rock-salt GaN by HSEsol → calculated direct gap Eg,dir 3.569 eV [experiment: GaN (P63mc): band gap = 3.44 eV (direct)]
YScInN3 in C2/m, at 16 GPa by WC → calculated electronic band gap 0.98 eV
MgFeO₂ in #47, +1% (001) biaxial strain, out-of-plane dimension fixed by GGA-PBEsol → largest local magnetic moment (spin contribution) 3.381 μ_B
SrGa₂ in #191 by r²SCAN → lattice parameter along the a axis 4.308 Å, cell length c 4.790 Å, calculated density 4.899 g cm⁻³, average nearest-neighbour interatomic distance 2.809 Å, shortest bond length from Ga to its first coordination sphere 2.487 Å, maximum first-shell Ga–neighbour separation r_max 2.487 Å [experiment: a = 4.344, c = 4.732 Å (AlB2 type)]
ordered Cd₀.₂Mg₀.₈O in #119, +1.6% (001) biaxial strain, out-of-plane dimension fixed by GGA-PBEsol → energy relative to the unstrained structure 4.598 meV atom⁻¹, average in-plane stress (tensile positive) 3.717 GPa
ZrTiSiN in R3m by LDA (remark: without LO-TO splitting) → highest phonon wavenumber at q = 0 (without LO–TO splitting) 583 cm⁻¹
Ge₂Bi₂Te₅ in #160, uniaxial [1-100] strain of -0.5% by rev-vdW-DF2 → mean lateral strain ε_lat 0.122 %
K₃NaMnCl₆ in #167, FM state by r²SCAN → net spin moment 0.45 μB per atom
Mg₂Co₃Ni₃C₂ in #47 by TPSS → average DOS within approximately ±0.2 eV of the Fermi level 0.532 states/eV per atom
Zr₂VRu₃Si₃ in #38 by GGA-PBEsol → net spin moment 0.11 μB per atom
Fe2CoNi2 in R-3m by GGA-PBEsol → average volume per atom 10.7 Å^3/atom
HfTiGe2 in Cmmm by GGA-PBEsol → enthalpy of formation -0.53 eV/atom
simple cubic Se in Pm-3m, at 4 GPa by PBE+D4 → average volume per atom 20.9 Å^3/atom [experiment: Se (P21/c) at ambient pressure: volume = 28.47 Å³/atom (173 K, diffraction)]
sphalerite (ZnS), biaxially strained by -0.5% in the (001) plane by GGA-PBEsol → energy relative to the unstrained structure 0.386 meV atom⁻¹, average in-plane stress (tensile positive) -0.475 GPa
HfRuSi in F-43m by GGA-PBE → enthalpy of formation -0.39 eV/atom
V₇MnO₁₂F₄ in #38 by PBE+U → net spin moment 0.58 μB per atom
CdSnO₂ in #11 by rev-vdW-DF2 → average volume per atom 17.4 Å^3/atom
Nb by GGA-PBE → average volume per atom 18.1 Å^3/atom [experiment: volume = 18.56 Å³/atom (diffraction)]
Ba₂GaFeO₄F₂ in #139, lattice fixed to that of Ba₂ScGaO₄F₂ by r²SCAN → net spin moment 0.50 μB per atom
half-Heusler YPdBi, uniaxial [110] strain of +1% by GGA-PBE → energy relative to the unstrained structure 0.600 meV atom⁻¹, uniaxial stress (tension positive) 0.972 GPa
anti-Ruddlesden–Popper Ca₄As₂O in #139, [001] axis strained by +2%, remaining dimensions unchanged by GGA-PBE → calculated electronic band gap 1.23 eV
SrGaAl₂Si in #164 by PET-MAD-S 1.6 (machine-learned potential) → Hill shear modulus 22.61 GPa, VRH-averaged elastic modulus E 59.57 GPa, C11 98.84 GPa, C12 35.87 GPa, C13 31.72 GPa, C33 92.88 GPa
VMoC in #156, biaxially strained by +0.5% in the (11-20) plane by GGA-PBE → lattice parameter along the a axis 2.992 Å, cell length c 4.599 Å, calculated density 7.430 g cm⁻³, average nearest-neighbour interatomic distance 2.057 Å, shortest bond length from V to its first coordination sphere 2.029 Å, maximum first-shell V–neighbour separation r_max 2.036 Å
ordered AlAs₀.₅Sb₀.₅ in #115 by LDA → θD from elastic constants 337.1 K